Simulation summary

With PBEsol, we obtain for Cd<sub>4</sub>Sr [I4/mmm] (remark: without LO-TO splitting) an ω<sub>max</sub>(Γ) of 153 cm^-1.

Calculations on TiCu3 [Pmmn] with HSE06 (remark: without LO-TO splitting) yield an ω<sub>max</sub>(Γ) of 266 cm^-1.

With PBEsol, we obtain for F<sub>5</sub>PdRb<sub>2</sub> [P4/mmm] (+2.4% biaxial strain in the (100) plane) (remark: without LO-TO splitting) an ω<sub>max</sub>(Γ) of 539 cm^-1.

With PBEsol, we obtain for Hg<sub>3</sub>STe<sub>3</sub>Zn [R3m] (+1.2% biaxial strain in the (11-20) plane) (remark: without LO-TO splitting) an ω<sub>max</sub>(Γ) of 261 cm^-1.

Calculations on Mg3Ge2ZnO6 [Pm] with rVV10 (remark: without LO-TO splitting) yield an ω<sub>max</sub>(Γ) of 595 cm^-1.

Calculations on BBaO<sub>3</sub> [P1] with r²SCAN (remark: without LO-TO splitting) yield an ω<sub>max</sub>(Γ) of 1422 cm^-1.

Calculations on Mg6SnAl [P4/mmm] with PBEsol (remark: without LO-TO splitting) yield an ω<sub>max</sub>(Γ) of 257 cm^-1.

Calculations on Al4AsTe3 [I4/mmm] with r²SCAN (remark: without LO-TO splitting) yield an ω<sub>max</sub>(Γ) of 221 cm^-1.

With SG4, we obtain for scheelite-type YVO4 [I41/a] (remark: without LO-TO splitting) an ω<sub>max</sub>(Γ) of 828 cm^-1. Measurements on it find a highest zone-centre phonon of 829.4 cm⁻¹ (Raman scattering).

Calculations on F<sub>4</sub>La<sub>2</sub>SrTe<sub>2</sub> [I4/mmm] with optPBE-vdW (remark: without LO-TO splitting) yield an ω<sub>max</sub>(Γ) of 348 cm^-1.

Calculations on AsGaIn<sub>4</sub>P<sub>4</sub> [I-4m2] (at 1 GPa) with PET-OMAD-S (machine-learned potential) (remark: without LO-TO splitting) yield an ω<sub>max</sub>(Γ) of 337 cm^-1.

Calculations on Be<sub>2</sub>SeTe [I-42d] with PET-OMAD-S (machine-learned potential) (remark: without LO-TO splitting) yield an ω<sub>max</sub>(Γ) of 566 cm^-1.

With PBEsol, we obtain for AlN<sub>3</sub>Y<sub>2</sub> [P-3m1] (remark: without LO-TO splitting) an ω<sub>max</sub>(Γ) of 627 cm^-1.

With LDA, we obtain for Cl<sub>2</sub>Hg [P3m1] (remark: without LO-TO splitting) an ω<sub>max</sub>(Γ) of 223 cm^-1.

With PET-OMat-S (machine-learned potential), we obtain for Al<sub>2</sub>In<sub>3</sub>P<sub>2</sub>Sb<sub>3</sub> [R3m] (+3% uniaxial strain along [1-100], other dimensions held) (remark: without LO-TO splitting) an ω<sub>max</sub>(Γ) of 394 cm^-1.

With HSE06, we obtain for Hg<sub>2</sub>Mg<sub>2</sub>SSe<sub>3</sub> [P3m1] (remark: without LO-TO splitting) an ω<sub>max</sub>(Γ) of 347 cm^-1.

Calculations on BN [Fmm2] with LDA (remark: without LO-TO splitting) yield an ω<sub>max</sub>(Γ) of 1380 cm^-1. Experimentally, BN (hexagonal, P63/mmc) has a highest zone-centre phonon of 1370 cm⁻¹ (Lorentz oscillator parameters from literature infrared data).

Calculations on SrMgCu2Hg2 [P-3m1] with PET-OMAD-S (machine-learned potential) (remark: without LO-TO splitting) yield an ω<sub>max</sub>(Γ) of 200 cm^-1.

With r²SCAN, we obtain for AsNSc<sub>2</sub> [P4/mmm] (remark: without LO-TO splitting) an ω<sub>max</sub>(Γ) of 392 cm^-1.

With PET-OMat-S (machine-learned potential), we obtain for Hg<sub>3</sub>PbSeTe<sub>3</sub> [R3m] (remark: without LO-TO splitting) an ω<sub>max</sub>(Γ) of 138 cm^-1.

Calculations on AgCaGaLa [F-43m] (on the lattice of CaLaCuGa) with PBEsol (remark: without LO-TO splitting) yield an ω<sub>max</sub>(Γ) of 186 cm^-1.

With PBEsol, we obtain for I<sub>3</sub>PZn<sub>3</sub> [Pm] (-3.6% uniaxial strain along [100]) (remark: without LO-TO splitting) an ω<sub>max</sub>(Γ) of 387 cm^-1.

Calculations on CdMg<sub>2</sub>O<sub>3</sub> [P-3m1] (+0.8% biaxial strain in the (10-10) plane) with r²SCAN (remark: without LO-TO splitting) yield an ω<sub>max</sub>(Γ) of 596 cm^-1.

With PBEsol, we obtain for As<sub>2</sub>Nb<sub>5</sub>P<sub>4</sub>Ta [Imm2] (-3% biaxial strain in the (001) plane, other dimensions held) (remark: without LO-TO splitting) an ω<sub>max</sub>(Γ) of 418 cm^-1.

With r²SCAN, we obtain for BeZn2OTe2 [P63mc] (remark: without LO-TO splitting) an ω<sub>max</sub>(Γ) of 940 cm^-1.

With r²SCAN, we obtain for InN [P-6m2] (remark: without LO-TO splitting) an ω<sub>max</sub>(Γ) of 302 cm^-1. Experimentally, InN (F-43m) has a highest zone-centre phonon of 457 cm⁻¹ (film, Raman scattering).

Calculations on rock-salt BaO [Fm-3m] (at 1 GPa) with PBEsol (remark: without LO-TO splitting) yield an ω<sub>max</sub>(Γ) of 87 cm^-1. In experiments on BaO (Fm-3m) at ambient pressure, the highest zone-centre phonon is 146 cm⁻¹ (infrared TO mode).

With r²SCAN, we obtain for Cd<sub>6</sub>S<sub>5</sub>Te [Cm] (remark: without LO-TO splitting) an ω<sub>max</sub>(Γ) of 292 cm^-1.

Calculations on C<sub>2</sub>N<sub>3</sub>Nb<sub>6</sub>O [Cm] with PBEsol (remark: without LO-TO splitting) yield an ω<sub>max</sub>(Γ) of 727 cm^-1.

Calculations on Al<sub>3</sub>As<sub>2</sub>P [P3m1] (+1% uniaxial strain along [1-100]) with r²SCAN (remark: without LO-TO splitting) yield an ω<sub>max</sub>(Γ) of 434 cm^-1.

Calculations on CGeSi<sub>2</sub> [Fmm2] (-2.4% uniaxial strain along [001]) with r²SCAN (remark: without LO-TO splitting) yield an ω<sub>max</sub>(Γ) of 698 cm^-1.

With EAM (force field), we obtain for Cu<sub>3</sub>Pd<sub>2</sub> [C2/m] (remark: without LO-TO splitting) an ω<sub>max</sub>(Γ) of 219 cm^-1.